- La3PbC (Pm-3m): DFT-LDA polycrystalline Poisson's ratio ν (Hill average) 0.242, longitudinal wave velocity of the polycrystalline aggregate 3.999 km/s, polycrystalline transverse sound velocity 2.332 km/s, elastic Debye temperature θ$_D$ 256.9 K
- ordered PbS$_{0.5}$Se$_{0.25}$Te$_{0.25}$ (#6): DFT-LDA theoretical electronic band gap 0.36 eV
- BaMnSb2 (I4/mmm), at 2 GPa: GGA-PBEsol net magnetization 0.00 μB/atom
- Br$_6$Cs$_3$P (#225): SevenNet-0 (machine-learned potential) second-order elastic constant C$_{11}$ 27.96 GPa, second-order elastic constant C$_{12}$ 5.78 GPa, second-order elastic constant C$_{44}$ -3.26 GPa
- vacancy-ordered double perovskite Cl$_6$Cs$_2$Mo: DFT-LDA DOS near E$_F$ (about ±0.2 eV) 0.633 states/eV per atom, electron spin polarization in an energy window around E$_F$ 100 %, modulus of rigidity (Hill average) 9.27 GPa, E$_{VRH}$ 24.19 GPa, second-order elastic constant C$_{11}$ 28.70 GPa, second-order elastic constant C$_{12}$ 16.52 GPa
- AlBSb$_2$ (#115): revPBE+D3(BJ) average volume per atom 22.8 Å³ per atom
- chalcopyrite AlCuS$_2$: PET-MAD-S 1.6 (machine-learned potential) average volume per atom 18.4 Å³ per atom; vs measured: volume = 18.38 Å³/atom (diffraction)
- Rb$_4$S$_4$Sn (#215): GGA-PBEsol static dielectric constant 8.7